DFT results

Calculations on AlAs2Ga5P4 [Cm] with DFT (PBEsol) yield a volume per atom of 21.0 Å³/atom. With DFT (PBEsol), we obtain for BaPdNiAs2 [I-4m2] (-1% biaxial strain in the (110) plane) a density of electronic states g(E) within roughly 0.2 eV on either side of the Fermi level of 0.687 states/eV per atom, an E_strain of 0.679 meV atom⁻¹ and an average in-plane normal stress (+ tensile, − compressive) of -0.689 GPa. Calculations on alpha-Ga2O3 (+2.4% [0001] uniaxial strain, lateral dimensions fixed) with GFN1-xTB (tight binding) yield an E_strain of 3.872 meV atom⁻¹ and a uniaxial stress (+ tensile, − compressive) of 4.845 GPa. With DFT (PBEsol), we obtain for Br2CuFV [P2/m] a formation energy per atom of -0.93 eV atom⁻¹. Calculations on Y2OSe2 [Pnma] with DFT-LDA yield a directionally averaged hole effective mass (harmonic mean) of 0.638 m0. Calculations on cubic diamond (C) with BLYP yield a volume per atom of 6.0 Å³/atom. As measured, it has a volume of 5.67 Å³/atom (323 K, diffraction). Calculations on Cd2MnRh [Fm-3m] with DFT (PBE) yield a lattice constant a of 6.502 Å, a volumetric mass density of 9.245 g/cm3, an avg. NN distance rNN of 2.816 Å, a minimum distance from Cd to its nearest neighbors of 2.816 Å and a maximum first-shell bond length around cadmium of 2.816 Å. With DFT (PBEsol), we obtain for InS [Pnnm] a volume per atom of 23.1 Å³/atom. Experimentally, it has a volume of 23.29 Å³/atom (diffraction). Calculations on Ca2SrSnF8 [P4mm] with HSE06@PBE yield a computed energy band gap of 4.88 eV. With DFT-LDA, we obtain for AlCu [P4/mmm] a volume per atom of 12.6 Å³/atom. In the lab, AlCu (C2/m) shows a volume of 14.03 Å³/atom (diffraction). Calculations on Co2Pd [I4/mmm] with DFT (r2SCAN) yield a density of electronic states g(E) within roughly 0.2 eV on either side of the Fermi level of 0.830 states/eV per atom, an average Fermi velocity of 3.943 10⁵ m/s, a spin polarization P close to the Fermi level of -67.62 % and a max. atomic spin moment ms of 1.988 μB. Calculations on SrGdCuO4 [I4mm] with DFT (PBEsol) yield a total magnetic moment per atom of 1.00 Bohr magnetons per atom. With DFT (PBEsol), we obtain for Al2S4Zn [I-4] a volume per atom of 20.4 Å³/atom. As measured, Al2S4Zn (Fd-3m) has a volume of 17.88 Å³/atom (diffraction). With PBE+D3(BJ), we obtain for CuGaS2 [P4/mmm] (remark: without LO-TO splitting) a top zone-centre optical mode of 330 cm-1. Experimentally, CuGaS2 (chalcopyrite, I-42d) has a highest zone-centre phonon of 372 cm⁻¹ (Raman spectroscopy). With DFT (PBE), we obtain for AlAs4GaIn2 [Cm] (+1.5% shear deformation between [100] and [010]) (remark: doubtful: the gap is so narrow that the bands may be crossed or inverted) a computed minimum direct energy gap of 0.040 eV. Calculations on 3R-MoSe2 (+0.75% equibiaxial strain in (0001)) with LDA (VWN) yield a directionally averaged hole effective mass (harmonic mean) of 0.829 m0. Experimentally, MoSe2 (P63/mmc) has a hole mass of 0.6 m_e (monolayer, 80 K, micro-ARPES).